1. Au2NiGa (I4/mmm, #139): SevenNet-l3i5 (machine-learned potential) (remark: doubtful: it relaxed to a cell whose proportions differ from the given one's by over 8%) formation energy per atom -0.1 eV/atom
2. TaMoC2 (P-6m2, #187), superlattice period 1 + 1: r2SCAN V/N 11 Å^3/atom
3. Cu2ScAlO4 (R-3m, #166), superlattice period 1 + 1: MACE-MPA-0+D3(BJ) (machine-learned potential) C44 27.88 GPa, ν_H 0.338, polycrystalline longitudinal elastic wave velocity v_l 6.797 km/s, transverse acoustic velocity v_T in polycrystalline form 3.366 km/s, Θ_D (elastic) 499.3 K
4. PdSn (Pnma, #62): PBEsol V/N 19 Å^3/atom [measured: volume = 18.74 Å³/atom (diffraction)]